Calculated properties

compound  space group  measured  method  remark  highest zone-center phonon frequency [cm⁻¹]
delta-AlO(OH)  Pmn21, no. 31  AlO(OH) (boehmite, orthorhombic, Cmc21): highest zone-centre phonon 3290 cm⁻¹ (powder, 300 K, FTIR)  r2SCAN meta-GGA  without LO-TO splitting  2713
tetragonal CuKrI  P4/nmm, no. 129  -  r²SCAN+rVV10  without LO-TO splitting  163
cubic AcAlO3  Pm-3m, no. 221  -  r2SCAN meta-GGA  without LO-TO splitting  591
monoclinic K2Cd2O3  P21/c, no. 14  -  r2SCAN meta-GGA  without LO-TO splitting  557
Sr2SiSe4  P21  -  r²SCAN+rVV10  without LO-TO splitting  440
BaLa2ZnO5  I4/mcm  -  r2SCAN meta-GGA  without LO-TO splitting  622